When YAuIn (P-62m) is calculated with GGA-PBE, the density is 9.542 g/cm³, the mean distance to the nearest neighbour is 2.944 Å, the lattice constant a is 7.732 Å, the lattice constant c is 4.040 Å and the mean distance from the Y site to its 11 nearest neighbours is 3.249 Å. In the lab, YAuIn (P-62m) shows a = 7.691, c = 3.907 Å (diffraction). When monoclinic ZrTa3C4 (C2/m, no. 12) (-0.5% biaxial strain parallel to (001)) is calculated with GGA-PBEsol, the density of states within about 0.4 eV of the Fermi level is 0.286 states/eV per atom, the energy relative to the unstrained cell is 1.322 meV/atom and the mean in-plane stress, positive in tension is -3.641 GPa.